We ran DFT (r2SCAN) on the (110) surface of Hg2SeTe (Pmn21) (4.0 Å film) and found that its surface energy is 0.20 J/m2.
When the (100) YB surface (Cmcm) (5.3 Å thick) is calculated with DFT (r2SCAN), the density of states within about 0.2 eV of the Fermi level is 0.647 states/eV per atom.
When InSbSnS (R3m) is calculated with SevenNet-l3i5 (machine-learned potential), the volume is 32.5 Å³/atom.
We ran hybrid DFT (HSE06) on BiSnCsI6 (P-31c) and found that its theoretical band gap is 2.86 eV.
When H substituting for O in Ba2SrSeO6 (Fm-3m) (1 in 24) is calculated with MACE-MPA-0 (machine-learned potential), the substitution energy is 3.27 eV.
When a Ga-for-In substitution (Ga_{In}) in L12 InAg3 (1/8 substitution) is calculated with DFT (LDA) (remark: doubtful: it includes the strain energy of another functional's geometry), the substitution energy is 0.21 eV.
When the (100) AlGa2P2Sb surface (Imm2) (8.0 Å thick) is calculated with DFT (LDA), the theoretical smallest direct gap is 1.328 eV.
When neutral W on the Mo site (W_{Mo}) in Al5CuMoW (P4/mmm) (supercell of 32 atoms) is calculated with DFT-PBEsol, the density of states within about 0.4 eV of the Fermi level is 0.183 states/eV per atom.
We ran AM05 on L12 Fe3Ge and found that its density of states within about 0.4 eV of the Fermi level is 0.960 states/eV per atom, its spin polarisation near the Fermi level is -56.25 % and its largest spin moment on one atom is 2.102 μB. Measurements on it find an ordered moment of 2.2 μB (for Fe, magnetization and Mossbauer spectroscopy).
We ran DFT-PBEsol on CuBSTe (I212121) and found that its transverse speed of sound in a polycrystal is 2.767 km/s and its elastic Debye temperature is 357.2 K.
We ran DFT (r2SCAN) on an Er-for-Gd substitution (Er_{Gd}) in orthorhombic ScGdO3 (with 12.5% erbium) (remark: doubtful) and found that its theoretical widest gap near the Fermi level is 3.173 eV.
When RhSbO4 (P21/c) is calculated with MS-PBEl (remark: doubtful: it includes the strain energy of another functional's geometry), the energy of formation is -1.09 eV/atom.
When In substituting for Sr (12-fold site) in Ruddlesden–Popper Sr3Ti2O7 (I4/mmm) (1 in 6) is calculated with MS1 (remark: doubtful: the moment doesn't fit the electron count, so bands are partly filled on this k-mesh), the net spin moment of the cell is 0.875 μB and the largest spin moment on one atom is 0.416 μB.
We ran hybrid DFT (HSE06) on Sc4Y2Ge3O2 (I4/mmm) and found that its density of states within about 0.4 eV of the Fermi level is 0.421 states/eV per atom.
We ran AM05 on a (010) surface slab of RuTa5 (~14 Å slab cut parallel to {110} of the cubic parent structure, with Nb occupying the outermost Ta sites) and found that its density of states within about 0.2 eV of the Fermi level is 0.875 states/eV per atom.
We ran DD-RSH-CAM on ordered BaW0.5Mo0.5O4 (I-4) and found that its theoretical widest gap near the Fermi level is 7.814 eV and its theoretical gap between filled and empty levels is 7.814 eV.
We ran v2-sregTM on a (101) surface slab of Zr6C2N (~10 Å thick ({301} of the parent tetragonal lattice), outermost C replaced by Ge) and found that its work function is 4.73 eV.
We ran hybrid DFT (HSE06) on a sheet of PbCN2 (Pnma) (2 layers) and found that its ionization energy is 4.98 eV.
We ran DFT (r2SCAN) on a Si-for-Ge substitution (Si_{Ge}) (site 2 of 2) in ordered Cd0.5Zn0.5GeAs2 (I-4) (1/8 substitution) and found that its substitution energy is -0.17 eV.
We ran r2SCAN+D3(BJ) on AgSO3 (C2/m) and found that its mean distance from S to its 3 nearest neighbours is 1.509 Å.
We ran DFT-PBEsol on a neutral Mg-on-Sc antisite (site 1 of 2) in Mg3Sc2SiO8 (Cm) (28-atom cell) and found that its net spin moment of the cell is 1 μB and its largest spin moment on one atom is 0.139 μB.
We ran HISS on the (11-20) ordered Hg0.25Zn0.75Se surface (P3m1) (8.1 Å thick) (remark: doubtful: it includes the strain energy of another functional's geometry) and found that its surface energy is 0.26 J/m2.
We ran BEEF-vdW on a Pb-for-In substitution (Pb_{In}) in In2Ni9Sc (C2/m) (1/6 substitution) and found that its density of states within about 0.4 eV of the Fermi level is 1.105 states/eV per atom, its spin polarisation near the Fermi level is -21.34 %, its net spin moment of the cell is 6.063 μB and its largest spin moment on one atom is 0.291 μB.
We ran hybrid DFT (HSE06) on a neutral Zn vacancy (V_{Zn}) (site 2 of 3) in Zn3Cd2MgTe6 (Pmm2) (supercell of 24 atoms) (remark: doubtful: the moment doesn't fit the electron count, so bands are partly filled on this k-mesh) and found that its theoretical widest gap near the Fermi level is 1.541 eV, its theoretical gap between filled and empty levels is 0.000 eV, its net spin moment of the cell is 1.25 μB and its largest spin moment on one atom is 0.182 μB.
We ran DFT-PBEsol on HfPdSb (P-62m) and found that its volume is 19.0 Å³/atom.
When a neutral Ta-on-Mo antisite in Ta4MoCr (P4/mmm) (24-atom cell) is calculated with DFT-PBEsol, the density of states within about 0.4 eV of the Fermi level is 1.074 states/eV per atom.
When a neutral Ce vacancy (V_{Ce}) in Ru2CeGe2 (I4/mmm) (supercell of 25 atoms) is calculated with DFT-PBEsol, the density of states within about 0.4 eV of the Fermi level is 1.531 states/eV per atom, the spin polarisation near the Fermi level is 35.12 % and the largest spin moment on one atom is 0.486 μB.
We ran rev-vdW-DF2 on a 2D sheet of TaHfSe (P4/nmm) (1 ML) (remark: doubtful: it includes the strain energy of another functional's geometry) and found that its energy of formation is -0.70 eV/atom.
When an Y-for-Sc substitution (Y_{Sc}) in ScBaTe3 (P-1) (1/6 substitution) is calculated with DFT-PBEsol, the lattice constant a is 6.016 Å, the lattice constant b is 7.931 Å, the lattice constant c is 8.400 Å, the mean distance from the doped site to its 6 nearest neighbours is 3.034 Å and the change in volume per atom is 1.438 %.
When the (11-20) surface of ScAgTe2 (R3m) (6.3 Å film) is calculated with DFT (r2SCAN), the ionization energy is 5.40 eV.
We ran SOGGA on an Al-for-Ga substitution (Al_{Ga}) (site 1 of 3) in Ga4ZnAu3La2 (P-4m2) (1/16 substitution) and found that its density of states within about 0.4 eV of the Fermi level is 0.467 states/eV per atom.
When an As-for-Ge substitution (As_{Ge}) (site 2 of 4) in Nb3Sc2Ge3 (Amm2) (1/12 substitution) is calculated with DFT (r2SCAN), the substitution energy is -0.53 eV.